Simulation summary

## wolframite indium tantalate (P2/c, no. 13), (001) facet, thickness t = 10.4 Å
GGA-PBE results
γ_surf: 1.22 J m-2

## PtPdGeSi (Pmn21), (100) surface, 5.4 Å film
GGA-PBE results
remark: doubtful: it includes the strain energy of another functional's geometry
γ_surf: 1.25 J m-2

## sodium zinc antimonide (P4/nmm, no. 129), (100) facet, thickness t = 8.8 Å
r²SCAN results
γ_surf: 0.41 J m-2

## molybdenum, (111) facet, thickness t = 7.3 Å
GGA-PBE results
γ_surf: 3.10 J m-2
experimental value: Mo (Im-3m): mean surface energy = 3 J/m²

## Al4AsP2Sb (Cm, no. 8), (010) facet, thickness t = 8.1 Å
GGA-PBE results
γ_surf: 0.64 J m-2

## ordered Ga0.5Al0.5 (Aem2, no. 39), (100) facet, thickness t = 13.7 Å
LDA results
γ_surf: 0.93 J m-2

## Y2Pd2Pb (P4/mbm), (100) surface, 3.9 Å film
PET-OMat-S (machine-learned potential) results
γ_surf: 1.10 J m-2

## zinc-blende iron mononitride (F-43m, no. 216), (110) facet, thickness t = 7.5 Å
revPBE results
remark: doubtful
γ_surf: 1.32 J m-2

## Ag (R-3m), (10-11) surface, 12.3 Å film
EAM (force field) results
γ_surf: 0.65 J m-2
experimental value: Ag (Fm-3m): mean surface energy = 1.14 J/m²

## beta-germanium nitride, (0001) facet, thickness t = 7.7 Å
GGA-PBE results
remark: doubtful: it includes the strain energy of another functional's geometry
γ_surf: 1.92 J m-2

## CoFe2 (Fmmm, no. 69), (100) facet, thickness t = 7.0 Å
SevenNet-0 (machine-learned potential) results
γ_surf: 2.07 J m-2

## LuRuS2 (R-3m, no. 166), (11-20) facet, thickness t = 5.8 Å
GGA-PBE results
γ_surf: 0.85 J m-2

## FeCoB (Pbcm), (010) surface, 10.1 Å film
GGA-PBE results
γ_surf: 3.13 J m-2

## ReSTe (F-43m, no. 216), (001) facet, thickness t = 10.0 Å
GGA-PBE results
remark: doubtful: it includes the strain energy of another functional's geometry
γ_surf: 0.51 J m-2

## ordered Hg0.5Zn0.5Te (R3m, no. 160), (11-20) facet, thickness t = 8.9 Å
GGA-PBEsol results
γ_surf: 0.21 J m-2

## yttrium tantalate (P2_1/c, no. 14), (010) facet, thickness t = 4.9 Å
revTPSS results
remark: doubtful: it includes the strain energy of another functional's geometry
γ_surf: 0.69 J m-2

## beta-Sn-type indium antimonide, (100) facet, thickness t = 14.5 Å
GGA-PBEsol results
γ_surf: 0.49 J m-2

## trigonal tellurium (P3_121, no. 152), (0001) facet, thickness t = 9.9 Å
PET-MAD-S 1.6 (machine-learned potential) results
γ_surf: 0.43 J m-2

## GeMoSi (I4mm, no. 107), (100) facet, thickness t = 8.2 Å
GGA-PBE results
γ_surf: 2.21 J m-2

## scandium aluminate (R3c, no. 161), (11-20) facet, thickness t = 10.1 Å
vdW-DF-C09 results
remark: doubtful: it includes the strain energy of another functional's geometry
γ_surf: 1.97 J m-2

## C2TaTi (P4/mmm, no. 123), (110) facet, thickness t = 11.0 Å
r²SCAN results
γ_surf: 1.71 J m-2

## Au2Ti (I4/mmm, no. 139), (001) facet, thickness t = 4.2 Å
MACE-MPA-0 (machine-learned potential) results
γ_surf: 1.14 J m-2

## titanium nitride, (001) facet, thickness t = 14.9 Å
rev-vdW-DF2 results
remark: doubtful: it includes the strain energy of another functional's geometry
γ_surf: 1.71 J m-2

## AgAs2CuS2 (Pmn2_1, no. 31), (100) facet, thickness t = 7.8 Å
PBE+D3 results
remark: doubtful: it includes the strain energy of another functional's geometry
γ_surf: 0.59 J m-2

## GeSiCSn (R3m), (11-20) surface, 3.7 Å film
GGA-PBEsol results
γ_surf: 0.93 J m-2

## Fe2MnNi9 (P-3m1, no. 164), (0001) facet, thickness t = 18.2 Å
SevenNet-0 (machine-learned potential) results
γ_surf: 1.70 J m-2

## CaAl2Si2-type As2BaCd2, (10-11) facet, thickness t = 13.9 Å
SevenNet-l3i5+D3(BJ) (machine-learned potential) results
γ_surf: 0.80 J m-2

## fcc Ir (Fm-3m), (001) surface, 21.1 Å film
vdW-DF-C09 results
remark: doubtful: it includes the strain energy of another functional's geometry
γ_surf: 3.92 J m-2

## chalcopyrite AgInSe2 (I-42d), (110) surface, 6.4 Å film
PET-OMat-S (machine-learned potential) results
γ_surf: 0.26 J m-2

## Cu5Pt (P-3m1, no. 164), (10-10) facet, thickness t = 6.8 Å
r²SCAN results
remark: doubtful: it includes the strain energy of another functional's geometry
γ_surf: 1.73 J m-2

## rutile titanium dioxide (P4_2/mnm, no. 136), (100) facet, thickness t = 9.2 Å
GGA-PBEsol results
γ_surf: 0.82 J m-2
experimental value: TiO2 (rutile, P42/mnm): mean surface energy = 2.2 J/m² (anhydrous surface)

## As2BaCuRu (I-4m2, no. 119), (100) facet, thickness t = 6.2 Å
GGA-PBE results
γ_surf: 0.69 J m-2